Calculated properties

Bi4Zr3O12 (space group I4/mmm); MACE-MPA-0+D3(BJ) (machine-learned potential); lowest optical phonon at the zone centre (negative if imaginary) -198.2 cm⁻¹
Cu7Si2 (space group P-3m1); WC (remark: doubtful: it includes the strain energy of another functional's geometry); energy of formation -0.04 eV/atom
FePd (space group Pm-3m); PBEsol (remark: not the ground state); density of states within about 0.2 eV of the Fermi level 1.436 states/eV per atom; mean Fermi velocity 2.734 10⁵ m/s; spin polarisation near the Fermi level -86.51 %; largest spin moment on one atom 3.079 μB; vs observed: FePd (CuAu type, P4/mmm): ordered moment 2.9 μB (for Fe, ordered state)
triclinic Pb₅GeO₈ (space group #2); DD-r2SCANH; computed band gap 3.63 eV
orthorhombic ScAgHfS₄ (space group #74), -1% uniaxial strain parallel to [010]; r2SCAN; volume 21.8 Å³/atom
MgLaNi2Ga2 (space group P-3m1), +0.8% biaxial strain in the (0001) plane; LDA; volume 17.2 Å³/atom
orthorhombic Ga₂SeTe₂ (space group #44), +1.5% uniaxial strain parallel to [100]; r2SCAN; computed smallest direct gap 1.434 eV; vs observed: unstrained Ga2SeTe2 (defect zincblende with ordered vacancy planes, F-43m): band gap 1.22 eV (optical transmission and reflectance)
La₂Zr₂O₇ pyrochlore; HSE06; volume 14.2 Å³/atom; vs observed: volume 14.35 Å³/atom (diffraction)